First-principles data

Ti5CuAl4 (space group P4/mmm), (101) face, 8.3 Å thick film | HSE06 hybrid DFT | work function 3.63 eV
La4PoTe3 (space group Pm-3m) | HSE06 hybrid DFT | calculated band-gap energy 0.00 eV
Fe5B2Si (space group I4/mcm), Be_Si center, 1 out of 4 | PBEsol+DMFT | maximum dynamically screened moment of a d shell in the paramagnetic state 1.184 Bohr magnetons | maximum equal-time d-shell moment 2.040 Bohr magnetons
Nb2AlC MAX phase (space group P63/mmc), Cd substituting for Al, 25% Cd | OFR2 | DOS near EF (about ±0.4 eV) 0.419 states/eV per atom
Hf3Zr3GaSb2 (space group P-62m) | DFT (PBEsol) (remark: without LO-TO splitting) | highest-frequency Γ mode without LO–TO splitting 269 1/cm
Sc3GaN4 (space group Cmmm), v_N⁰ center (next to 1 Ga and 5 Sc), cell size N_atoms = 32 | TM | calculated maximum gap around the Fermi energy 0.238 eV | calculated E_LUMO − E_HOMO 0.000 eV
wolframite-type indium tantalate | SevenNet-0 (machine-learned potential) | bulk modulus 163 GPa [experimental value: bulk modulus = 179 GPa (powder, X-ray diffraction under pressure)]
MoPt2Si3 (space group Pmc21), Ir_Pt center (10-fold site), 1 out of 8 | PET-MAD-S 1.6 (machine-learned potential) | ΔE_sub -0.11 eV
Hf3Zr2C2N3 (space group I4mm) | SOGGA | DOS near EF (about ±0.2 eV) 0.247 states/eV per atom
Sc3InO2 (space group Pmmn), Ge_In center, 1 out of 4 | r2SCAN meta-GGA | a-axis lattice constant 3.515 Å | unit cell dimension b 10.35 Å | unit-cell edge length c 5.872 Å | mean dopant–neighbour distance over the 6 closest atoms 2.947 Å | relative variation of the volume per atom -1.162 %
Cu3Au-type Pt3In, Mg_In center, 1 out of 8 | r2SCAN meta-GGA | a-axis lattice constant 4.004 Å | mean dopant–neighbour distance over the 12 closest atoms 2.805 Å | relative variation of the volume per atom -0.743 %
Sc4NiCu3 (space group P4/mmm), v_Sc⁰ center (8-fold site), vs. pure elements, 32 atoms/cell | r2SCAN meta-GGA | formation energy E_f 2.63 eV